Within r²SCAN, Ti<sub>6</sub>Sc<sub>2</sub>Co<sub>2</sub>Sr<sub>15</sub>O<sub>35</sub> [P1] (remark: the magnetic order is undecided) is found to have a largest site-resolved magnetic moment of 1.41 μ_B, a volume magnetization μ<sub>0M</sub> of 0.06 T and an energy change from FM to the most stable non-FM ordering of 0.0 meV per magnetic atom.

the VCa<sub>2</sub>SbO<sub>6</sub>(1 3 0) surface [Cmc2<sub>1</sub>] was studied in r²SCAN, where its IP equals 4.96 eV.

Within r²SCAN, the SnSi<sub>9</sub>(0 0 1) surface [Cc] (remark: may be polar) is found to have a specific surface energy of 1.43 J/m2.

Within HSE, AgSi<sub>2</sub>P<sub>3</sub> [Cc] is found to have a calculated smallest direct gap of 0.88 eV.

Within r²SCAN, Al<sub>15</sub>YN<sub>16</sub> [P-42m] is found to have a net magnetic moment μ of 0.00 μ_B/atom.

Within r²SCAN, AgLaPoO [P4/nmm] is found to have a rigidity modulus of 30 GPa and a modulus of elasticity in tension of 78 GPa.

Tb<sub>2</sub>Ge<sub>2</sub>O<sub>7</sub> [C2/m] was studied in r²SCAN, where its volume per atom equals 14.2 Å^3/atom. In the lab, Tb2Ge2O7 (P41212) shows a volume of 13.32 Å³/atom (diffraction).

Within r²SCAN, Hf5Ru3 [P4/mmm] is found to have a rigidity modulus of 88 GPa and a modulus of elasticity in tension of 226 GPa.

Within r²SCAN, AlBeNd<sub>3</sub>Se<sub>3</sub>S<sub>4</sub> [P6<sub>3</sub>mc] is found to have a volume per atom of 23.2 Å^3/atom.

ZnMg<sub>3</sub>Te<sub>4</sub> [I-42m] was studied in r2SCAN+rVV10, where its enthalpy of formation equals -0.89 eV atom⁻¹.

Within r²SCAN, Hf<sub>3</sub>La<sub>2</sub>NTe<sub>2</sub> [I4/mmm] is found to have a volume per atom of 24.7 Å^3/atom.

the ZnHgSeS(11-20) surface [R3m] was studied in r2SCAN+rVV10, where its IP equals 5.88 eV.

TaBa<sub>2</sub>As<sub>3</sub> [Pnma] (no spin) was studied in r2SCAN+rVV10, where its calculated density equals 6.00 g/cc and its cohesive energy equals 4.76 eV atom⁻¹.

Within r2SCAN+rVV10, AlCuP<sub>4</sub> [P4<sub>1</sub>] is found to have a bulk modulus B of 93 GPa.

Within r²SCAN, GaY<sub>5</sub>S<sub>4</sub> [I4/m] is found to have an enthalpy of formation of -2.00 eV atom⁻¹.

MoWSe<sub>4</sub> [Pm] was studied in r2SCAN+rVV10, where its enthalpy of formation equals -0.69 eV atom⁻¹.

The (010) surface of RbReO4 [Pbcn] was studied in r²SCAN, where its IP equals 7.79 eV.

Within r2SCAN+rVV10, KSi<sub>3</sub>P<sub>3</sub> [Pbam] is found to have a rigidity modulus of 24 GPa and a modulus of elasticity in tension of 58 GPa.

Cu7ScAl6O14 [R-3] was studied in HSEsol, where its calculated density equals 5.14 g/cc and its E<sub>compound</sub> − E<sub>competing</sub> phases equals 23 meV atom⁻¹.

Within HSE, Pd<sub>2</sub>CsS<sub>3</sub> [R-3m] is found to have a calculated band gap E<sub>g</sub> of 1.80 eV.

Within r²SCAN, WTi<sub>4</sub>C<sub>4</sub>N [R-3m] is found to have a rigidity modulus of 213 GPa and a modulus of elasticity in tension of 514 GPa.

Within r2SCAN+rVV10, NaSbS<sub>2</sub> [R-3m] is found to have a calculated smallest direct gap of 1.39 eV. In experiments on NaSbS2 (alloy, Fm-3m), the smallest direct gap is 2.0 eV (film, optical absorption).

Within r2SCAN+rVV10, Ba<sub>4</sub>K<sub>2</sub>O<sub>5</sub> [R-3m] is found to have a calculated density of 5.20 g/cc and a cohesive energy of 4.61 eV atom⁻¹.

Within r²SCAN, SiCl<sub>2</sub> [Pnma] is found to have an ε<sub>∞</sub> (r2SCAN) of 3.23.

BaTh2N3 [P-3m1] (no spin) was studied in r²SCAN, where its volume per atom equals 19.1 Å^3/atom.

Within HSE, pre-perovskite TiPbO<sub>3</sub> [I4/m] is found to have a calculated smallest direct gap of 3.61 eV, a calculated density of 6.80 g/cc and an E<sub>compound</sub> − E<sub>competing</sub> phases of -18 meV atom⁻¹. In the lab, TiPbO3 (perovskite, P4mm) shows a density of 8.014 g/cm³ (from unit-cell volume).

Within HSE, Nb<sub>6</sub>SrO<sub>16</sub> [Cm] is found to have a calculated band gap E<sub>g</sub> of 3.61 eV.

the InIrRuHf(0001) surface [P6<sub>3</sub>mc] was studied in r²SCAN, where its specific surface energy equals 1.48 J/m2.

Within r2SCAN+rVV10, Hf<sub>12</sub>NiBe<sub>11</sub>HgCs<sub>2</sub>Te<sub>12</sub> [P1] is found to have a volume per atom of 24.0 Å^3/atom.

The (211) surface of Cs2ZnGeTe4 [I-42m] was studied in r2SCAN+rVV10, where its specific surface energy equals 0.31 J/m2.

Within r²SCAN, Li6BaCa3P2N8 [P-3m1] is found to have an enthalpy of formation of -0.97 eV atom⁻¹.

Within HSE, ZnO [Cmmm] is found to have a calculated smallest direct gap of 2.41 eV. In the lab, ZnO (P63mc) shows a band gap of 3.2 eV (bulk).